Calculated properties

1. La3Y3Bi3Te2Se (Cm), at 3 GPa: DFT (r2SCAN) lowest ω_opt(Γ) (< 0 if imaginary) 51.46 cm^-1
2. LaZrZnCd (I4/mmm): DFT (PBEsol) DOS near E_F (about ±0.2 eV) 0.916 states/eV per atom, G_H 22.20 GPa, Young's modulus (Voigt–Reuss–Hill average) 60.50 GPa, elastic constant C11 121.3 GPa, elastic constant C12 25.01 GPa, elastic constant C13 69.77 GPa
3. GeBiSe3 (R-3), on the lattice of SiBiSe3: r2SCAN+D3(BJ) lowest ω_opt(Γ) (< 0 if imaginary) 30.00 cm^-1
4. Ta9SnPb2 (C2/m): DFT (PBEsol) average bond length from Sn to its 12 closest atoms 2.979 Å, average bond length from Pb to its 12 closest atoms 2.999 Å
5. ZrMoN (Pmn2_1): PET-OMAD-S (machine-learned potential) (remark: without LO-TO splitting) maximum zone-center phonon frequency (no LO-TO splitting) 678 cm^-1
6. Nb3Cu2Al (P4/mmm): DFT (PBEsol) resistivity–mean free path product in the basal plane 7.237 10⁻¹⁶ Ω m², product of resistivity and electron mean free path along the c direction 38.22 10⁻¹⁶ Ω m², ν_H 0.323, longitudinal acoustic velocity (polycrystalline average) 5.766 km/s, transverse acoustic velocity v_T in polycrystalline form 2.947 km/s, Debye temperature Θ_D from the average sound velocity 397.7 K
7. rock-salt LaP (Fm-3m): DFT (LDA) volume per atom 26.2 A^3/atom [expt.: volume 27.18 Å³/atom (diffraction)]
8. B2PSb (R3m), +1.5% biaxial strain in the (11-20) plane: PBEsol+D3 volume per atom 15.1 A^3/atom
9. Al2Ga2NAs3 (Pmm2): hybrid DFT (HSE06) computed minimum vertical band gap 0.910 eV
10. HfPt2Cu (P4/mmm): DFT (PBEsol) DOS near E_F (about ±0.2 eV) 0.611 states/eV per atom, average Fermi velocity 3.584 10⁵ m/s, G_H 66.20 GPa, Young's modulus (Voigt–Reuss–Hill average) 180.3 GPa, elastic constant C11 286.3 GPa, elastic constant C12 188.9 GPa
11. Ti2CSb (P6_3/mmc): hybrid DFT (HSE06) DOS near E_F (about ±0.2 eV) 0.540 states/eV per atom
12. wurtzite zinc monoselenide (P6_3mc), +1% uniaxial strain along [11-20]: DFT (r2SCAN) (remark: without LO-TO splitting) maximum zone-center phonon frequency (no LO-TO splitting) 213 cm^-1 [expt.: unstrained ZnSe (zincblende, F-43m): highest zone-centre phonon 207 cm⁻¹ (Raman scattering)]